Calculated properties

Compound & Space group & System & Method & Remark & Result & experiment \\
\hline
PbTi2NbO6 & R32 & - & DFT-PBE & - & formation energy -2.20 eV/atom & - \\
Pb10S9Se & C2/m & ε_[001] = +4.5%, uniaxial & DFT-r2SCAN & - & lattice constant a 30.21 Å; lattice constant b 4.137 Å; lattice constant c 8.857 Å; density 7.398 g/cm³; mean transverse strain -1.362 % & - \\
HgZn2Te3 & I-4m2 & - & PET-OMat-S (machine-learned potential) & - & lowest optical phonon at the zone centre (negative if imaginary) 30.16 cm⁻¹ & - \\
Ge2Sb2S5 & Cm & - & DFT (LDA) & - & volume 22.0 Å³/atom & - \\
VTaH & Cm & biaxially strained by +0.5% in the (001) plane & MACE-MPA-0 (machine-learned potential) & - & volume 11.5 Å³/atom & - \\
alpha-Ta5Si3 & I4/mcm & +1.6% biaxial strain in the (001) plane & DFT-r2SCAN & - & lattice constant a 6.634 Å; lattice constant c 11.74 Å; density 12.71 g/cm³; mean distance to the nearest neighbour 2.580 Å; shortest distance from Si to its first shell of neighbours 2.432 Å; longest distance from Si to its first shell of neighbours 2.935 Å & unstrained Ta5Si3 (I4/mcm): a = 6.516, c = 11.873 Å (experimental value quoted from Jiang and Junru 1988), density 13.06 g/cm³ (given as specific gravity) \\
Hf2SrBaO6 & Fm-3m & - & DFT-r2SCAN & - & density 7.883 g/cm³ & - \\
cubic strontium titanium oxide & Pm-3m & biaxially strained by -1.2% in the (110) plane & HSEsol & - & calculated band gap 3.12 eV & unstrained SrTiO3 (perovskite, Pm-3m): band gap 3.1 eV (indirect) \\
TiAg3 & Pm-3m & - & TPSS & - & density of states within about 0.2 eV of the Fermi level 1.363 states/eV per atom; spin polarisation near the Fermi level 55.49 %; largest spin moment on one atom 1.336 μB & - \\
Zn2HgCd3Te6 & P3m1 & pressure: 3 GPa & BLYP & - & electron effective mass 0.06 m_e & - \\
LiRuN & P63mc & +1.6% biaxial strain in the (0001) plane & PBE0 & - & calculated smallest direct gap 2.000 eV & - \\
SnSiGe2 & P3m1 & - & rVV10 & without LO-TO splitting & highest zone-center phonon 333 cm-1 & - \\
Bi2Ag2SO3 & Imm2 & - & r²SCAN+D3(BJ) & - & volume 18.2 Å³/atom & - \\
HgSnSeTe & Pm & biaxially strained by +1.6% in the (100) plane & vdW-DF & - & calculated band gap 0.00 eV & - \\
rock-salt chromium mononitride & Fm-3m & - & MACE-MPA-0 (machine-learned potential) & not the ground state & shear modulus (Hill average) 37.51 GPa; Young's modulus (Hill average) 103.6 GPa; elastic constant C11 319.9 GPa; elastic constant C12 58.07 GPa; elastic constant C44 10.37 GPa; Poisson's ratio (Hill average) 0.381 & Young's modulus 400 GPa (B1-NaCl); CrN (Fm-3m): C11 540 GPa (film, X-ray diffraction strain analysis of a polycrystalline coating), Poisson's ratio 0.22 (film) \\
Ti4CN3 & P4/mmm & ε_[001] = -2%, uniaxial & PET-OMAD-S (machine-learned potential) & - & volume 9.3 Å³/atom & - \\
GaAl2N3 & P3m1 & P3m1 order with 33% unlike pairs & HSE06@PBE & - & calculated smallest direct gap 4.667 eV & GaAl2N3 (alloy, P63mc): band gap 4.87 eV (film, optical transmittance and reflectance) \\
GaIn3P2As2 & P-4m2 & - & DFT-PBE & - & volume 26.6 Å³/atom & - \\
NiMo & P4/mmm & - & DFT-r2SCAN & - & lowest optical phonon at the zone centre (negative if imaginary) 182.5 cm⁻¹ & - \\
Ga3AlAs4 & P3m1 & -1.5% uniaxial strain along [0001] & DFT-PBE & - & volume 23.5 Å³/atom & - \\
L12 Al3Lu & - & biaxially strained by +2% in the (001) plane & DFT-r2SCAN & - & volume 18.7 Å³/atom & - \\
As2Te3 (arsenic(III) telluride) & - & nanosheet & DFT-r2SCAN & without LO-TO splitting & highest zone-center phonon 212 cm-1 & - \\
beta-tin(IV) nitride & - & - & DFT-PBE & - & bulk modulus 108 GPa & Sn3N4 (γ, spinel, Fd-3m): bulk modulus 149 GPa (equation of state) \\
Au2Th & P6/mmm & pressure: 6 GPa & r²SCAN+SOC & - & volume 21.6 Å³/atom & Au2Th (P6/mmm) at ambient pressure: volume 22.06 Å³/atom (diffraction) \\
trigonal barium silicide & - & pressure: 4 GPa & DFT (LDA) & - & volume 22.8 Å³/atom & BaSi2 (P-3m1) at ambient pressure: volume 25.20 Å³/atom (diffraction) \\
trirutile ferrous tantalate & - & spins antiparallel between neighbouring (001) planes & DFT-r2SCAN & - & lattice constant a 4.773 Å; lattice constant c 9.153 Å; density 8.183 g/cm³; mean distance to the nearest neighbour 1.994 Å & FeTa2O6 (tapiolite, P42/mnm): density 7.9 g/cm³ (298 K); FeTa2O6 (trirutile, P42/mnm): a = 4.749, c = 9.192 Å (neutron powder diffraction) \\
Ir2CoRuSi8 & P4mm & - & MACE-MPA-0 (machine-learned potential) & - & formation energy -0.44 eV/atom & - \\
Zn2MgO3 & C2/m & ordered, space group C2/m, 44% unlike pairs & PBE+D3(BJ) & doubtful: it includes the strain energy of another functional's geometry & energy relative to the C2/m order with 50% unlike pairs 0.985 meV/atom & - \\
LuTaO4 (lutetium orthotantalate) & P-4m2 & - & HSE06@PBE & - & calculated band gap 4.50 eV & - \\
B4N3P & P3m1 & - & DFT (LDA) & doubtful: it includes the strain energy of another functional's geometry & formation energy -0.92 eV/atom & - \\
PbZnSe2 & P-6m2 & - & DFT-r2SCAN & - & hole mass (harmonic mean over directions) 1.100 m_e & - \\
SnSi7C8 & Pm & [010], [100] shear strain component = +3% & DFT (LDA) & - & calculated smallest direct gap 1.690 eV & - \\